Computed values

tetragonal γ-AlLiO$_{2}$, biaxial ε$_{∥}$ = -1.6%, (001) plane / PBEsol / mean atomic volume 10 Å^3/atom [experimental value: unstrained AlLiO2 (P41212): volume 10.43 Å³/atom (345 K, diffraction)]
orthorhombic ZrHfGe$_{2}$O$_{8}$ [C222, orthorhombic] / PBE / mean atomic volume 13 Å^3/atom
monoclinic Al$_{2}$B$_{2}$N$_{3}$Sb [Cm, monoclinic] / LDA / mean atomic volume 13 Å^3/atom
orthorhombic SiSn [Pmma, orthorhombic] / GFN1-xTB (tight binding) / mean atomic volume 27 Å^3/atom
monoclinic AuK$_{2}$F$_{4}$ [C2/m, monoclinic] / optB88-vdW / mean atomic volume 17 Å^3/atom
SiGe [P-3m1] / LDA / mean atomic volume 21 Å^3/atom
rhombohedral AlGa$_{4}$P$_{5}$ [R3m, rhombohedral], biaxial ε$_{∥}$ = -1.5%, (0001) plane / LDA / mean atomic volume 19 Å^3/atom
rhombohedral Sn$_{3}$MoS$_{8}$ [R$\bar{3}$m, rhombohedral], biaxial ε$_{∥}$ = +1.2%, (0001) plane / PET-MAD-S 1.6 (machine-learned potential) / mean atomic volume 24 Å^3/atom